Computed values

When c-boron phosphide (biaxially strained by +1.2% in the (001) plane) is calculated with PET-OMat-S (machine-learned potential), the mean lattice thermal conductivity at 300 K is 370.9 W/(m K), the lattice thermal conductivity across the c axis at 300 K is 370.9 W/(m K), the lattice thermal conductivity along the c axis at 300 K is 370.9 W/(m K) and the mean lattice thermal conductivity at 300 K with a single isotope of each element is 411.9 W/(m K). Experimentally, unstrained BP (F-43m) has a thermal conductivity of 350 W/(m K) (300 K). Experimentally, unstrained BP (zincblende, F-43m) has a thermal conductivity of 4.6 W/(cm K).